{"compound": "Mn3Al2Si3O12 garnet", "method": "r2SCAN", "enthalpy of formation [eV/atom]": -2.80, "expt.": "formation enthalpy = -5686.9 kJ/mol (spessartine, 298 K)"}
{"compound": "B2 nitinol", "space_group": "Pm-3m", "method": "PBE+D3", "enthalpy of formation [eV/atom]": -0.37, "expt.": "formation enthalpy = -15.9 kcal/mol (CsCl type, 298 K)"}
{"compound": "Pb2VO2(SeO3)2Cl", "space_group": "P2_1", "method": "rVV10", "unit-cell parameter a [Å]": 8.391, "lattice parameter b [Å]": 5.367, "unit-cell parameter c [Å]": 10.717, "angle between the a and c axes [deg]": 111.31, "expt.": "a = 8.333, b = 5.317, c = 10.71 Å (single crystal, 293 K, single-crystal X-ray diffraction, on the paper's own axes)"}
{"compound": "magnesium chromite (MgCr2O4)", "space_group": "Cmcm", "method": "optB88-vdW", "Cr spin magnetic moment ms [μB]": 2.26, "expt.": "MgCr2O4 (I41/amd): ordered moment = 1.94 μB (for Cr, neutron diffraction)"}
{"compound": "Nb2AlC MAX phase", "method": "OFR2", "average volume per atom [A^3/atom]": 14.4}
{"compound": "otavite (cadmium carbonate)", "space_group": "R-3c", "method": "B3LYP", "unit-cell parameter a [Å]": 4.979, "unit-cell parameter c [Å]": 16.665, "expt.": "a = 4.923, c = 16.287 Å (calcite type)"}
{"compound": "TiMn2 Laves phase", "method": "r2SCAN+D4", "Ti spin magnetic moment ms [μB]": 0.47, "Mn spin magnetic moment ms [μB]": 2.80}
{"compound": "pyrite-type osmium diselenide", "method": "r2SCAN-L", "average volume per atom [A^3/atom]": 18.1, "expt.": "volume = 17.52 Å³/atom (diffraction)"}
{"compound": "ordered In0.5Al0.5P", "space_group": "I-42d", "method": "r2SCAN", "enthalpy of formation [eV/atom]": -0.57}
{"compound": "trirutile magnesium tantalate", "method": "r2SCAN0", "calculated band gap [eV]": 5.59, "expt.": "optical gap = 4.28 eV (at an unstated temperature, from the absorption edge in transmission, on a single crystal)"}
{"compound": "hashemite (barium chromate)", "method": "RPBE", "enthalpy of formation [eV/atom]": -2.33, "expt.": "formation enthalpy = -1446 kJ/mol (298 K)"}
{"compound": "CsCl-type PdIn", "method": "HSE06", "TD [K]": 245}